According to PBE+D4, BiSbSe3 (R3m, no. 160) has a mean atomic volume of 27.3 A^3/atom. As measured, unstrained MgO (Fm-3m) has a volume of 9.35 Å³/atom (300 K, diffraction). At the rigid-ion Morse (force field) level, rock-salt MgO (-3% strain applied along the [111] axis) shows a mean atomic volume of 9.4 A^3/atom. According to DFT (r2SCAN), InB2AsBi2 (Cm, no. 8) has a mean atomic volume of 22.4 A^3/atom. Experiment gives Al (Fm-3m) a volume of 16.41 Å³/atom (diffraction). According to r2SCAN+D4, face-centered cubic Al has a mean atomic volume of 15.7 A^3/atom. According to SevenNet-l3i5 (machine-learned potential), Sr2AlBiO6 (Fm-3m, no. 225) has a mean atomic volume of 13.1 A^3/atom. At the DFT (r2SCAN) level, MgZn3O4 (P3m1, no. 156) (+1.6% (0001) biaxial strain) shows a mean atomic volume of 12.0 A^3/atom. According to DFT (PBEsol), Hf2VCN2 (I4mm, no. 107) (remark: not the ground state) has a mean atomic volume of 10.8 A^3/atom. In experiments on unstrained NaNO3 (R-3c), the volume is 12.48 Å³/atom (293 K, diffraction). At the DFT (PBEsol) level, nitratine (NaNO3) (R-3c, no. 167) (-1.2% (0001) biaxial strain) shows a mean atomic volume of 12.3 A^3/atom. According to r2SCAN+rVV10, W4SSe7 (Cm, no. 8) (+1.5% strain applied along the [100] axis) has a mean atomic volume of 20.7 A^3/atom. According to AM05, TiWC2 (R-3m, no. 166) has a mean atomic volume of 10.0 A^3/atom. When HfO2 (P21/c) is measured, the volume is 11.53 Å³/atom (diffraction). At the BLYP level, monoclinic HfO2 shows a mean atomic volume of 12.1 A^3/atom. According to DFT (PBEsol), Ti3V2N5 (R-3m, no. 166) (+1% strain applied along the [0001] axis) has a mean atomic volume of 9.0 A^3/atom. At the DFT (PBE) level, Y4Pd4SiBi (P4/m) shows a mean atomic volume of 22.0 A^3/atom. According to Stillinger-Weber (force field), HgZn5Se6 (Pm, no. 6) (+1% (001) biaxial strain) has a mean atomic volume of 23.9 A^3/atom. At the PET-OMat-S+D3(BJ) (machine-learned potential) level, InBPAs (R3m, no. 160) shows a mean atomic volume of 19.3 A^3/atom. According to rev-vdW-DF2, Mo4SSeTe6 (P3m1, no. 156) has a mean atomic volume of 23.7 A^3/atom.